Computed values

| formula | symmetry | method | result | lab value |
|---|---|---|---|---|
| fcc cobalt metal | - | LDA | elastic stiffness c12 215.9 GPa; elastic stiffness c44 179.0 GPa; largest on-site spin moment 1.519 μB; orientationally averaged unscreened plasma frequency 7.435 eV; ⟨ρλ⟩ (orientational average) 4.365 10⁻¹⁶ Ω m²; Poisson's ratio (Hill) 0.296 | C12 160 GPa (298 K), C44 92 GPa (298 K), Poisson's ratio 0.337 (β (fcc), 298 K); Co (P63/mmc): plasma energy 3.97 eV (Drude fit by eye to infrared optical constants), product of resistivity and mean free path 12.2 10⁻¹⁶ Ω m² (film, by Fuchs' model, Fuchs-Sondheimer fit of resistivity against thickness); Co (cubic close-packed (fcc), nanocrystalline, Fm-3m): ordered moment 1.8 μB (film, 21.6 nm, for Co, 300 K, SQUID magnetometry) |
| bcc elemental iron | Im-3m | r2SCAN | elastic stiffness c12 157.1 GPa; elastic stiffness c44 104.4 GPa; largest on-site spin moment 2.806 μB; Poisson's ratio (Hill) 0.331; longitudinal wave speed c<sub>L</sub> in a polycrystal 5.905 km s⁻¹; polycrystalline transverse sound velocity 2.968 km s⁻¹ | C12 135.44 GPa (single crystal, 300 K), C44 112 GPa (bcc, extrapolated to 0 K), ordered moment 2.2 μB (for Fe, polarized neutron diffraction), Poisson's ratio 0.28 (welded), longitudinal speed of sound 5.95 km/s (polycrystal, 295 K), transverse speed of sound 3.23 km/s (293 K, isotropic solid) |
| fcc nickel | - | PBE | elastic stiffness c12 158.1 GPa; elastic stiffness c44 129.4 GPa; largest on-site spin moment 0.657 μB | C12 147 GPa (fcc, single crystal), C44 124.7 GPa (cubic, single crystal, 298 K), ordered moment 0.62 μB (for Ni, neutron scattering) |